DFT results

r2SCAN run on CdNi4Zr (space group F-43m) finished: atomic volume = 13 Å3/atom
r2SCAN+rVV10 run on KF·5H2O (space group P1), no spin finished: atomic volume = 7 Å3/atom
r2SCAN run on LiCrSe2 (space group Fd-3m) finished: ρ = 4.89 g/cc, atomization energy per atom = 3.63 eV atom⁻¹
r2SCAN run on AgRbC2 (space group P42/mmc) finished: computed lowest direct bandgap = 2.87 eV
r2SCAN run on ZnMn2Ba2As2O2 (space group I4/mmm) finished: ρ = 5.97 g/cc, atomization energy per atom = 4.16 eV atom⁻¹
LDA run on TiRhLiO4 (space group Pmc21) finished: atomic volume = 10 Å3/atom
DD-r2SCANH run on CaSO4·2H2O gypsum finished: computed band gap Eg = 10.6 eV
PBE run on AlLi2B (space group F-43m) finished: atomic volume = 11 Å3/atom
PBE run on Cu2Gd4S7 (space group C2/m) finished: net magnetic moment μ = 0.0 μB/atom
r2SCAN+U run on CrK2O3 (space group Cmcm) finished: enthalpy of formation = -2.0 eV atom⁻¹
r2SCAN+U run on Mo3Fe2O8 (space group Cm) finished: atomic volume = 12 Å3/atom; vs experimental value: Mo3Fe2O8 (P63mc): volume 11.20 Å³/atom (diffraction)
r2SCAN run on HgPb2F6 (space group P-62m) finished: r2SCAN-calculated ε_inf = 3.77
PBE run on GdPt2Pb (space group P63/mmc) finished: atomic volume = 22 Å3/atom
r2SCAN run on Bi2Mg2Ca (space group P-3m1) finished: shear modulus μ = 26 GPa, Young's modulus = 64 GPa
r2SCAN run on Cd3CeAs3 (space group P63/mmc) finished: atomic volume = 26 Å3/atom
r2SCAN run on CaLiBO3 (space group P-6) finished: atomic volume = 11 Å3/atom; vs experimental value: CaLiBO3 (Pbca): volume 10.30 Å³/atom (diffraction)